Calculated properties

ZrFeCoAl (space group F-43m) by r2SCAN meta-GGA -> largest site-resolved magnetic moment 1.94 μB, magnetization 0.00 T, magnitude of the spin polarisation of the Fermi-level density of states 0.0 %, magnetic energy difference ΔE = E$_{other}$ − E$_{FM}$ (lowest-energy other order) -7 meV per magnetic atom
Sr$_2$Gd$_2$O$_5$ (space group R-3m) by r2SCAN meta-GGA -> largest site-resolved magnetic moment 6.83 μB, magnetization 0.00 T, magnetic energy difference ΔE = E$_{other}$ − E$_{FM}$ (lowest-energy other order) -4 meV per magnetic atom
NaNiGaF6 (space group R3) by r²SCAN+U -> largest site-resolved magnetic moment 1.76 μB, magnetization 0.00 T, magnetic energy difference ΔE = E$_{other}$ − E$_{FM}$ (lowest-energy other order) -2.1 meV per magnetic atom
Mn3Fe2WO9 (space group P63cm) by r2SCAN meta-GGA -> largest site-resolved magnetic moment 3.99 μB, magnetization 0.36 T, magnetic energy difference ΔE = E$_{other}$ − E$_{FM}$ (lowest-energy other order) -149.9 meV per magnetic atom
CrTcCl$_6$ (space group R3) by r²SCAN+U -> largest site-resolved magnetic moment 2.84 μB, magnetization 0.00 T, magnetic energy difference ΔE = E$_{other}$ − E$_{FM}$ (lowest-energy other order) -14 meV per magnetic atom
KUO3 (space group Pm-3m) by HSE06 hybrid DFT -> largest site-resolved magnetic moment 0.90 μB, magnetization 0.00 T, magnetic energy difference ΔE = E$_{other}$ − E$_{FM}$ (lowest-energy other order) -7 meV per magnetic atom [measured: ordered moment 0.2 μB (for U, low-temperature neutron powder diffraction)]
Fr$_2$CdNiF$_6$ (space group P6$_3$/mmc) by r²SCAN+U (remark: the magnetic order is undecided) -> largest site-resolved magnetic moment 1.75 μB, magnetization 0.00 T, magnetic energy difference ΔE = E$_{other}$ − E$_{FM}$ (lowest-energy other order) 0.0 meV per magnetic atom
La$_2$NiO$_4$ (space group I4/mmm) by PBE+U -> largest site-resolved magnetic moment 1.62 μB, magnetization 0.00 T, magnetic energy difference ΔE = E$_{other}$ − E$_{FM}$ (lowest-energy other order) -109 meV per magnetic atom [measured: La2NiO4 (phase not stated): ordered moment 1.68 μB (for Ni, neutron diffraction)]
Cs$_2$Mn$_5$O$_9$ (space group P-3m1) by r²SCAN+U -> largest site-resolved magnetic moment 3.78 μB, magnetization 0.00 T, magnetic energy difference ΔE = E$_{other}$ − E$_{FM}$ (lowest-energy other order) -2 meV per magnetic atom
LaVF$_7$ (space group Pmmn) by r²SCAN+rVV10 -> largest site-resolved magnetic moment 0.73 μB, magnetization 0.00 T, magnetic energy difference ΔE = E$_{other}$ − E$_{FM}$ (lowest-energy other order) -10 meV per magnetic atom
FeCoSn (space group P6$_3$/mmc) by DFT (PBE) -> largest site-resolved magnetic moment 2.66 μB, magnetization 0.90 T, magnitude of the spin polarisation of the Fermi-level density of states 63 %, magnetic energy difference ΔE = E$_{other}$ − E$_{FM}$ (lowest-energy other order) 20 meV per magnetic atom [measured: saturation moment per atom 0.8567 μB (polycrystal, 5 K, SQUID magnetometry)]
CoFe$_2$CrO$_6$ (space group R3) by r²SCAN+U -> largest site-resolved magnetic moment 3.91 μB, magnetization 0.84 T, magnetic energy difference ΔE = E$_{other}$ − E$_{FM}$ (lowest-energy other order) -96.4 meV per magnetic atom
CaNi(TeO$_3$)$_2$ (space group P-1) by r²SCAN+U -> largest site-resolved magnetic moment 1.70 μB, magnetization 0.00 T, magnetic energy difference ΔE = E$_{other}$ − E$_{FM}$ (lowest-energy other order) -1 meV per magnetic atom
Eu$_2$PI (space group R-3m) by r²SCAN+rVV10 (remark: the magnetic order is undecided) -> largest site-resolved magnetic moment 6.80 μB, magnetization 1.32 T, magnitude of the spin polarisation of the Fermi-level density of states 99 %, magnetic energy difference ΔE = E$_{other}$ − E$_{FM}$ (lowest-energy other order) 3 meV per magnetic atom
iron oxyhydroxide (FeO(OH)) (space group P2$_1$2$_1$2$_1$) by r²SCAN+U -> largest site-resolved magnetic moment 3.92 μB, magnetization 0.00 T, magnetic energy difference ΔE = E$_{other}$ − E$_{FM}$ (lowest-energy other order) -184 meV per magnetic atom [measured: FeO(OH) (α (goethite), Pnma): ordered moment 4 μB (for Fe); FeO(OH) (goethite, Pnma): saturation magnetisation 0.0025 T (weak moment from uncompensated spins at vacancies)]
EuLu$_3$Al$_4$ (space group I4/mmm) by DFT (PBE) -> largest site-resolved magnetic moment 6.72 μB, magnetization 0.00 T, magnitude of the spin polarisation of the Fermi-level density of states 0.0 %, magnetic energy difference ΔE = E$_{other}$ − E$_{FM}$ (lowest-energy other order) -16 meV per magnetic atom
Ba2Ir (space group P-3m1) by r²SCAN+rVV10 -> largest site-resolved magnetic moment 0.01 μB, magnetization 0.01 T, magnitude of the spin polarisation of the Fermi-level density of states 1 %
CuCoF$_6$ (space group C2/m) by r²SCAN+U -> largest site-resolved magnetic moment 3.19 μB, magnetization 0.74 T
NaCrH4 (space group Cm) by r2SCAN meta-GGA -> largest site-resolved magnetic moment 2.11 μB, magnetization 0.00 T, magnetic energy difference ΔE = E$_{other}$ − E$_{FM}$ (lowest-energy other order) -118.4 meV per magnetic atom
Cs$_2$KMoF$_6$ (space group Fm-3m) by r²SCAN+U (remark: the magnetic order is undecided) -> largest site-resolved magnetic moment 1.75 μB, magnetization 0.18 T, magnetic energy difference ΔE = E$_{other}$ − E$_{FM}$ (lowest-energy other order) 0.0 meV per magnetic atom
Na$_2$AgPbF$_8$ (space group P4) by r2SCAN meta-GGA -> largest site-resolved magnetic moment 0.58 μB, magnetization 0.00 T, magnetic energy difference ΔE = E$_{other}$ − E$_{FM}$ (lowest-energy other order) -11 meV per magnetic atom
CePtSi (space group I4$_1$md) by r2SCAN meta-GGA (remark: the magnetic order is undecided) -> largest site-resolved magnetic moment 0.86 μB, magnetization 0.00 T, magnitude of the spin polarisation of the Fermi-level density of states 0.0 %, magnetic energy difference ΔE = E$_{other}$ − E$_{FM}$ (lowest-energy other order) -1 meV per magnetic atom
LiScTl (space group P-6m2) by r2SCAN meta-GGA -> largest site-resolved magnetic moment 0.21 μB, magnetization 0.06 T, magnitude of the spin polarisation of the Fermi-level density of states 47 %, magnetic energy difference ΔE = E$_{other}$ − E$_{FM}$ (lowest-energy other order) 7 meV per magnetic atom
NiMo$_2$O$_6$ (space group Pbcn) by r²SCAN+U -> largest site-resolved magnetic moment 1.68 μB, magnetization 0.00 T, magnetic energy difference ΔE = E$_{other}$ − E$_{FM}$ (lowest-energy other order) -13 meV per magnetic atom
Li$_7$Fe$_2$O$_2$Cl$_8$ (space group R-3m) by r²SCAN+U+rVV10 -> largest site-resolved magnetic moment 3.69 μB, magnetization 0.00 T, magnitude of the spin polarisation of the Fermi-level density of states 0.0 %, magnetic energy difference ΔE = E$_{other}$ − E$_{FM}$ (lowest-energy other order) -8 meV per magnetic atom
CaAg2MnCl6 (space group P21/m) by r²SCAN+U (remark: the magnetic order is undecided) -> largest site-resolved magnetic moment 4.50 μB, magnetization 0.24 T, magnetic energy difference ΔE = E$_{other}$ − E$_{FM}$ (lowest-energy other order) 0.0 meV per magnetic atom
cubic Co$_2$NbSn by r2SCAN meta-GGA -> largest site-resolved magnetic moment 1.44 μB, magnetization 0.60 T, magnitude of the spin polarisation of the Fermi-level density of states 93 %, magnetic energy difference ΔE = E$_{other}$ − E$_{FM}$ (lowest-energy other order) 86 meV per magnetic atom [measured: saturation moment per atom 0.13 μB (L2_1)]
Rb3VCl5 (space group P63/mcm) by r²SCAN+rVV10 -> largest site-resolved magnetic moment 2.49 μB, magnetization 0.00 T, magnetic energy difference ΔE = E$_{other}$ − E$_{FM}$ (lowest-energy other order) -32 meV per magnetic atom
Sr$_2$NbMoO$_6$ (space group P6$_3$/mmc) by r²SCAN+rVV10 -> largest site-resolved magnetic moment 1.02 μB, magnetization 0.00 T, magnetic energy difference ΔE = E$_{other}$ − E$_{FM}$ (lowest-energy other order) -109 meV per magnetic atom
CoMnO$_4$H (space group P2$_1$2$_1$2) by r2SCAN meta-GGA -> largest site-resolved magnetic moment 2.37 μB, magnetization 0.00 T, magnetic energy difference ΔE = E$_{other}$ − E$_{FM}$ (lowest-energy other order) -23 meV per magnetic atom
NaUOsO6 (space group Pc) by r²SCAN+U -> largest site-resolved magnetic moment 1.17 μB, magnetization 0.00 T, magnetic energy difference ΔE = E$_{other}$ − E$_{FM}$ (lowest-energy other order) -100 meV per magnetic atom
Cu$_3$Nb$_4$O$_{13}$ (space group P-1) by r2SCAN meta-GGA (remark: the magnetic order is undecided) -> largest site-resolved magnetic moment 0.64 μB, magnetization 0.00 T, magnetic energy difference ΔE = E$_{other}$ − E$_{FM}$ (lowest-energy other order) -7 meV per magnetic atom